Simulation summary

ordered K$_{0.5}$Li$_{0.5}$InSb (space group P3m1) was studied in DFT-r2SCAN, where its calculated band gap equals 0.3 eV.

Na$_2$CdSiO$_4$ (space group I$\bar{4}$2m) was studied in DFT-HSE06, where its calculated band gap equals 3.7 eV.

Within DFT-PBE, KCu3S2 (space group C2/m) is found to have a calculated band gap of 0.4 eV. As measured, it has a band gap of 1.46 eV (powder, UV-vis absorption).

Within DFT-r2SCAN, LuScAl$_2$O$_6$ (space group P$\bar{3}$m1) is found to have a calculated band gap of 4.6 eV.

Zn3In2Ge3N8 (space group Pc) (start: r²SCAN) was studied in GW (G₀W₀@r2SCAN), where its calculated band gap equals 2.4 eV.

Within DFT-HSE06, K2CuAuI4 (space group Fmm2) is found to have a calculated band gap of 3.3 eV.

Within GW (G₀W₀@r2SCAN), RhOF (space group F$\bar{4}$3m) is found to have a calculated band gap of 3.3 eV.

Within DFT-HSE06, ilmenite-type TiSnO$_3$ is found to have a calculated band gap of 2.2 eV. Experimentally, it has a band gap of 1.82 eV (powder, diffuse reflectance).

Within DFT-HSE06, CrSiSe$_3$ (space group R$\bar{3}$) is found to have a calculated band gap of 2.1 eV.

Within DFT-r2SCAN, YGaGeO5 (space group P21) is found to have a calculated band gap of 4.2 eV.

Within r2SCANh, LiRhSeS (space group P3m1) is found to have a calculated band gap of 1.6 eV.

Within DFT-PBEsol, LaThPt$_2$Si$_2$ (space group P$\bar{6}$m2) is found to have a calculated band gap of 0.0 eV.

CdTeO$_3$ (space group Pnma) was studied in DFT-r2SCAN, where its calculated band gap equals 3.3 eV. In experiments on CdTeO3 (phase not stated), the band gap is 3.9 eV (direct).

Ac3CuGeO7 (space group P63) was studied in DFT-HSE06, where its calculated band gap equals 2.9 eV.

Within DFT-HSE06, TlCuSe (space group Pnma) is found to have a calculated band gap of 0.9 eV. As measured, TlCuSe (P4/nmm) has a band gap of 0.56 eV (polycrystal, doped, Arrhenius fit of Hall carrier density).

Within DD-r2SCANH with spin-orbit coupling, Pb5Bi2O4F8 (space group P-1) is found to have a calculated band gap of 4.5 eV.

Within DFT-r2SCAN, Li2PbBi (space group Fm-3m) is found to have a calculated band gap of 0.0 eV.

Within an optimally tuned hybrid with spin-orbit coupling, ordered Mg$_{0.5}$Zn$_{0.5}$O (space group Pmc2$_1$) is found to have a calculated band gap of 5.0 eV. Measurements on Mg0.5Zn0.5O (alloy, P63mc) find a band gap of 4.5 eV (film).

Within DFT-HSE06, K2CdSn4 (space group Imm2) is found to have a calculated band gap of 0.9 eV.

Within DFT-HSE06, CaNb$_2$O$_4$ (space group Pbcm) is found to have a calculated band gap of 2.1 eV.

Within DFT-r2SCAN, ordered Cd$_{0.75}$Zn$_{0.25}$GeO$_3$ (space group I4$_1$/a) is found to have a calculated band gap of 2.1 eV.

Ba$_2$SmTaO$_6$ (space group C2/m) was studied in DFT-HSE06 (remark: 4f levels left out), where its calculated band gap equals 5.1 eV.

hexagonal I3 Na1 Y1 (space group No. 188) was studied in r2SCAN+rVV10, where its calculated band gap equals 0.0 eV.

Within DFT-HSE06, CuAlSi$_2$As$_4$ (space group I$\bar{4}$2m) is found to have a calculated band gap of 0.7 eV.

Within DFT-r2SCAN, CuHg4 (space group Im-3m) is found to have a calculated band gap of 0.0 eV.

Within DFT-r2SCAN, ScPt (space group Cmcm) is found to have a calculated band gap of 0.0 eV. In the lab, ScPt (CsCl type, Pm-3m) shows a band gap of 0 eV (a metal, no gap).

La(CN$_2$)Cl (space group P2$_1$/m) was studied in DFT-HSE06, where its calculated band gap equals 4.7 eV.

TlSnTe$_2$ (space group R$\bar{3}$m) was studied in r2SCAN+rVV10, where its calculated band gap equals 0.0 eV.

Within r2SCAN+rVV10, KNa$_2$BP$_2$ (space group I4/mmm) is found to have a calculated band gap of 2.1 eV.

NbO$_2$Br (space group Cmcm) was studied in DFT-r2SCAN, where its calculated band gap equals 1.7 eV.

MgBiSb2 (space group P4/mmm) was studied in r2SCAN+rVV10, where its calculated band gap equals 0.0 eV.

Ba$_4$Bi$_5$Te$_3$ (space group P4/mmm) was studied in DFT-r2SCAN, where its calculated band gap equals 0.0 eV.